DFT results

Q: What does r2SCAN+SOC give for MoN3Ta2 (space group R32)?
A: The cell volume per atom is 10.5 Å3/atom.

Q: What does PET-MAD-S 1.6 (machine-learned potential) give for C4MoW4 (space group I4/m)?
A: The cell volume per atom is 10.9 Å3/atom.

Q: What does r2SCAN+D3(BJ) give for Mo3S4SeTe (space group Cm) (at 2 GPa)?
A: The cell volume per atom is 18.9 Å3/atom.

Task: estimate the SevenNet-l3i5 (machine-learned potential) result for KCuO (space group I4/mmm) (-1.5% biaxial strain in the (001) plane).
Answer: cell volume per atom 19.8 Å3/atom
Experiment gives unstrained KCuO (I4/mmm) a volume of 19.82 Å³/atom (diffraction).